DFT results

zinc-blende InAs in F-43m | MS2 | calculated band gap: 0.00 eV; vs observed: band gap 0.35 eV (bulk)
ordered GaSn0.5Ge0.5S3 in #43 | hybrid DFT (HSE06) | calculated least direct gap: 2.11 eV
C15 CePt2 | r2SCAN+rVV10 | lattice constant a: 7.723 Å; vs observed: a = 7.73 Å (MgCu2 type (C15), X-ray diffraction)
CoSb2O6 in #136 | B3LYP | calculated band gap: 1.95 eV; vs observed: optical gap 1.82 eV (powder, UV-visible spectroscopy)